Calculated properties

[r2SCAN] sodium nitrate [P4332]: volume = 24.5 Å³/atom; vs measured: NaNO3 (R-3c): volume = 12.48 Å³/atom (293 K, diffraction)
[r²SCAN+rVV10] Cu13Cd4Sb4S20 [P3], no spin: formation energy = -0.38 eV/atom
[r2SCAN] Li6Nb4Mn5H30 [I-4], (110) surface, no spin: surface energy = 1.05 J/m2
[PBEsol] TcMn6Os [P-6m2], (10-11) face, no spin: surface energy = 3.43 J/m2
[r2SCAN] CrCoIrPdPtZn3 [P4mm]: volume = 13.5 Å³/atom
[PBEsol+DMFT at 600 K, paramagnetic] K2NiF4-type Ba2RuO4: mass enhancement by DMFT = 2.60, electronic heat capacity coefficient γ by DMFT, per formula unit = 25.2 mJ/(mol K²), largest instantaneous local moment along one axis by DMFT = 1.86 μB, paramagnet's largest lasting local moment along one axis by DMFT = 1.20 μB, paramagnet's gap by DMFT = 0.0 eV
[r²SCAN+rVV10] Mn2ZnSn [Cmcm], (001) face: surface energy = 1.13 J/m2
[r2SCAN] TiCr2GaC2 [P63/mmc], no spin: density = 6.38 g/cm³, cohesive energy = 5.29 eV/atom, states at Fermi level = 0.673 per eV per atom
[r²SCANh] Cs3RuO2 [P42/mnm]: largest atomic moment = 0.54 μB, magnetisation = 0.00 T, lead of parallel spins over the best other order = -2 meV per magnetic atom
[r²SCANh] W3O8I2 [C2/c]: formation energy = -1.90 eV/atom
[r2SCAN] Ba3Ir2O9 [R-3c]: net magnetic moment = 0.00 μB/atom
[r2SCAN] TiW2Mn [F-43m]: volume = 14.9 Å³/atom
[r²SCAN+rVV10] BiAl2O5 [Pnma]: formation energy = -2.48 eV/atom
[r2SCAN] TaMo2N3 [P3m1]: formation energy = -0.77 eV/atom
[r²SCAN+rVV10] InGaSnGe2Te [Pmma], (010) face: work function = 4.40 eV
[r²SCAN+rVV10] NiAs-type RhBi: bulk modulus = 135 GPa
[r2SCAN] strontium sulfate [I41/a]: computed band gap = 6.82 eV
[r2SCAN] aluminum niobate [Pbcn]: volume = 10.0 Å³/atom
[r2SCAN] Nb6Mn6BeSi3As2 [P21/m]: bulk modulus = 169 GPa
[r2SCAN] PrZn3WN5 [P21]: density = 7.22 g/cm³
[r²SCAN+rVV10] LiAl(CO3)2·10H2O [P-1]: shear modulus = 14 GPa, Young's modulus = 35 GPa
[r2SCAN] YCoGe [P-62m]: bulk modulus = 96 GPa
[PBEsol+DMFT at 600 K] RuIr2O6 [P42/mnm], double counting: following, bands: pbesol, kelvin: 600: magnetic ions' share of the states at the poorer edge of the gap by DMFT, taken as 0 if there is no gap or a wide band sets it = 0.00 %
[r2SCAN] Cu5Si3 [P-3m1]: density = 6.18 g/cm³, energy above competing phases = 80 meV/atom, cohesive energy = 4.17 eV/atom, states at Fermi level = 0.22 per eV per atom
[r2SCAN] Co2MnSi [Imm2], (110) face: work function = 4.55 eV
[r2SCAN] FeAl2 [Fddd]: largest atomic moment = 1.72 μB, magnetisation = 0.42 T, size of the spin polarisation at Fermi level = 32 %, lead of parallel spins over the best other order = 11 meV per magnetic atom
[r2SCAN] ZrNiCu2 [Cmcm]: net magnetic moment = 0.00 μB/atom
[r²SCAN+rVV10] WSi2O7 [P21]: volume = 12.6 Å³/atom
[r2SCAN] CaCo2N2 [P-3m1], (11-22) surface: surface energy = 1.09 J/m2
[r²SCAN+U] CuAlCrO4 [C2/c]: bulk modulus = 195 GPa
[r²SCAN+U] Ru2VO5 [I41/amd]: formation energy = -1.50 eV/atom
[r2SCAN] Ir2O3F [P2/m]: formation energy = -0.91 eV/atom